W4SeTe7 (Pm), neutral Se-on-Te antisite (site 2 of 7), 24-atom cell by rVV10 => average displacement of first-nearest-neighbor atoms away from the defect site -0.045 Å, maximum host-atom displacement 0.047 Å
Li3AlGa2S6 (C2), sheet, 1 layer by HSE06@PBE => electron affinity 3.89 eV
Sn4TeS3 (Pm-3m, no. 221) by DFT-r2SCAN (remark: doubtful) => Hill-averaged shear modulus GH 30.82 GPa, modulus of elasticity (Hill average) 78.06 GPa, Hill-averaged Poisson ratio 0.266, longitudinal wave velocity of the polycrystalline aggregate 4.216 km/s, polycrystalline transverse sound velocity 2.379 km/s, Debye temperature (elastic) 263.8 K
monoclinic InSe (C2/m, no. 12), 2D sheet, 2 layers by DFT (LDA) => electron affinity 4.14 eV [observed: InSe (layered, R3m): electron affinity = 4.45 eV (few layers)]
Zr2GeSiO8 (I-4), neutral Zr vacancy (site 1 of 2), 24-atom cell, from the pure elements by DFT-PBEsol (remark: doubtful: it includes the strain energy of another functional's geometry) => energy of formation 17.10 eV
RuCuBC (Amm2, no. 38), (0 1 0) face, 5.3 Å film by rev-vdW-DF2 (remark: doubtful: it includes the strain energy of another functional's geometry) => surface energy σ 1.99 J/m^2
SiSn (P3m1, no. 156), neutral vacant Sn site (site 1 of 3), 24-atom cell by revPBE (remark: doubtful: the moment doesn't fit the electron count, so bands are partly filled on this k-mesh) => net μ_spin per cell 0.512 Bohr magnetons, highest spin moment of any atom 0.327 Bohr magnetons
pyrite-type OsS2 (Pa-3, no. 205), (0 0 1) face, 8.5 Å film by PET-OMat-S (machine-learned potential) => surface energy σ 1.27 J/m^2